Simulation summary

formula & space group & theory & shear modulus [GPa] & Young's modulus [GPa] & Poisson ratio & density [g/cm³] & hydrostatic bulk modulus [GPa] & universal anisotropy index & measured \\
\hline
BaBiAsO6 & P312 & r²SCAN & 40.1 & 106 & 0.31 & 6.15 & 88.2 & 1.2 & - \\
Y2CrNiSi2C & Cm, monoclinic & r²SCAN & 80.8 & 199 & 0.23 & 5.31 & 124 & 0.32 & - \\
MgCoSi2 & Cmcm, orthorhombic & r²SCAN & 72.1 & 179 & 0.25 & 4.26 & 113 & 1.9 & - \\
HfMo7 & Im-3m, cubic & r²SCAN & 109 & 285 & 0.31 & 10.9 & 247 & 0.34 & - \\
Fe3CoGa & Cm, monoclinic & r²SCAN & 78.9 & 204 & 0.29 & 8.23 & 164 & 1.6 & - \\
Y2HfAs3 & P-3m1, trigonal & r²SCAN & 65.8 & 161 & 0.22 & 7.08 & 97.7 & 0.67 & - \\
Y3CoBi & P2_1/m, monoclinic & r2SCAN+rVV10 & 31.7 & 81.7 & 0.29 & 6.86 & 63.6 & 0.48 & - \\
zircon-type ScPO4 & I4_1/amd, tetragonal & r²SCAN & 88.3 & 226 & 0.28 & 3.69 & 165 & 1.2 & density 3.7 g/cm³ (tetragonal) \\
Zr2Ga & P-62m, hexagonal & r²SCAN & 57.0 & 146 & 0.28 & 6.75 & 111 & 0.18 & - \\
FeCo6 & I4/mmm & r²SCAN & 109 & 278 & 0.27 & 8.75 & 204 & 1.0 & - \\
CuBr2 & C2/m, monoclinic & r2SCAN+rVV10 & 11.1 & 28.3 & 0.27 & 4.93 & 16.5 & 3.2 & density 4.71 g/cm³ (293 K) \\
CrN & Pmmn, orthorhombic & r²SCAN & 61.2 & 161 & 0.31 & 4.88 & 139 & 0.19 & CrN (Fm-3m): Young's modulus 400 GPa (298 K), Poisson's ratio 0.22 (film); CrN (NaCl type, Fm-3m): density 6.1 g/cm³ (X-ray density, X-ray powder diffraction); CrN (Pnma): bulk modulus 243 GPa (zero-pressure modulus from compression) \\
Y3NS2 & P-3m1 & r²SCAN & 71.7 & 178 & 0.24 & 5.08 & 115 & 0.56 & - \\
K4PdAs2S8 & P-1 & r2SCAN+rVV10 & 9.6 & 24.6 & 0.28 & 2.82 & 18.5 & 1.3 & - \\
ordered Sr0.5Ca0.5Cu & Amm2, orthorhombic & r²SCAN & 17.1 & 43.6 & 0.28 & 4.07 & 31.6 & 0.68 & - \\
V2CrFe & Fm-3m, cubic & r²SCAN & 95.8 & 224 & 0.17 & 6.85 & 113 & 0.06 & - \\
MoIrSi & Pnma, orthorhombic & r²SCAN & 136 & 350 & 0.29 & 12.4 & 273 & 0.19 & - \\
Zr8Cu & I4/mmm & r²SCAN & 20.4 & 57.1 & 0.40 & 6.69 & 90.8 & 6.2 & - \\
SmScSi & I4/mmm, tetragonal & r²SCAN & 51.3 & 125 & 0.22 & 5.20 & 74.5 & 0.25 & - \\
Ti2Rh3Ir3 & Pmmm, orthorhombic & r²SCAN & 163 & 411 & 0.26 & 14.4 & 285 & 0.55 & - \\
γ-brass Ni2Zn11 & - & r²SCAN & 55.4 & 144 & 0.30 & 8.11 & 118 & 0.53 & - \\
L21 Pd2MnAl & - & r²SCAN & 40.1 & 111 & 0.38 & 8.41 & 155 & 5.9 & - \\
Cs3Bi2 & C2/c & r2SCAN+rVV10 & 4.9 & 12.9 & 0.33 & 5.36 & 12.3 & 1.4 & - \\
AuCrSe2 & R-3m & r²SCAN & 23.9 & 64.3 & 0.35 & 7.51 & 60.4 & 3.9 & - \\